Simulation summary

HSE06 hybrid DFT gives the (001) surface of clinopyroxene CaZnGe2O6 [C2/c] (7.9 Å film) a calculated energy gap of 4.5 eV. r2SCAN meta-GGA gives Cu2GaTi3(101) surface [P4/mmm] (10.8 Å thick) a calculated energy gap of 0.0 eV. HSE06 hybrid DFT predicts that InLaMgSr(110) surface [P4mm] (8.4 Å thick) has a calculated energy gap of 0.0 eV. HSE06 hybrid DFT gives Ta3V3FeIr [R3] a calculated energy gap of 0.0 eV. HSEsol gives a (110) slab of CFLaN2 (thickness t ≈ 13 Å (ordered-cell indices)) a calculated energy gap of 4.0 eV. HSEsol gives Ag3La5(110) surface [P4/mmm] (5.3 Å thick) a calculated energy gap of 0.0 eV. HSE06 hybrid DFT predicts that the (010) surface of Hf2ZrRhAu2Al3 [Amm2] (11.6 Å film) has a calculated energy gap of 0.0 eV. HSE06+D3 gives a 2D form of In2SSe [Pmn21] (layer number N = 1) a calculated energy gap of 2.5 eV. HISS predicts that Mo4Sc3(100) surface [I4/mmm] (7.9 Å thick) has a calculated energy gap of 0.0 eV. HSE06 hybrid DFT predicts that Co2GePSr [I4mm] has a calculated energy gap of 0.0 eV. DFT (PBEsol) predicts that Nb3O14SbSr4 [Cm] has a calculated energy gap of 2.3 eV. DFT (PBEsol) gives BeTe2Zn [I-42d] a calculated energy gap of 1.9 eV. r2SCAN meta-GGA gives Nb2WSi4Ge2 [C2] a calculated energy gap of 0.0 eV. HSE12 predicts that Sc3Te4(110) surface [C2/m] (11.6 Å thick) has a calculated energy gap of 0.0 eV. r2SCAN+rVV10 predicts that Ag2In3SnZr2 [Fmmm] has a calculated energy gap of 0.0 eV. HISS predicts that the (010) surface of MoPtPd [Imm2] (9.8 Å film) has a calculated energy gap of 0.0 eV. optB88-vdW gives HLaS2(010) surface [P21/m] (13.2 Å thick) a calculated energy gap of 2.6 eV. DFT (PBEsol) gives the (100) surface of CaPdCd [Pnma] (10.8 Å film) a calculated energy gap of 0.0 eV. HSEsol gives AuMoTi2(110) surface [P4/mmm] (11.3 Å thick) a calculated energy gap of 0.0 eV. vdW-DF2 gives a (100) slab of Ag4Mg2Sr (slab thickness of about 11 Å, indexed in the ordered cell, Ag atoms nearest the surface replaced with Pd) a calculated energy gap of 0.0 eV. HSE06 hybrid DFT predicts that Pb4S5Sn(010) surface [C2/m] (8.3 Å thick) has a calculated energy gap of 1.8 eV. Experimentally, bulk Pb0.8Sn0.2S (alloy, Pnma) has a band gap of 1.22 eV (295 K, diffuse reflectance). HSE06 hybrid DFT gives AlIn2Ir4Sn3 [P2/m] a calculated energy gap of 0.0 eV. HSE06 hybrid DFT predicts that AsCa2CdSb [Cmc21] has a calculated energy gap of 1.3 eV. PBEsol+DMFT gives As2Fe3P2RuY2 [C2] a calculated energy gap of 0.0 eV. HSE06+D3(BJ) predicts that a 2D form of Hf3S2Se8Zr2 [Cm] (layer number N = 1) has a calculated energy gap of 1.4 eV. HSE06 hybrid DFT predicts that a (110) slab of AuSc (about 14 Å thick, with manganese in place of the outermost scandium) has a calculated energy gap of 0.0 eV. HSE06 hybrid DFT gives the (100) surface of MoSn5 [I4/mcm] (10.7 Å film) a calculated energy gap of 0.0 eV. HISS predicts that the (110) surface of Rh2ZnB [Cmcm] (5.6 Å film) has a calculated energy gap of 0.0 eV. HSE06 hybrid DFT gives PSb2Y3 [Fmmm] a calculated energy gap of 0.0 eV. HISS predicts that F6RhSr(11-20) surface [R-3m] (7.2 Å thick) has a calculated energy gap of 3.7 eV. r2SCAN meta-GGA gives Al4As3P(11-20) surface [P3m1] (9.9 Å thick) a calculated energy gap of 2.0 eV. DFT-LDA predicts that GaMg2 [P-62m] has a calculated energy gap of 0.0 eV.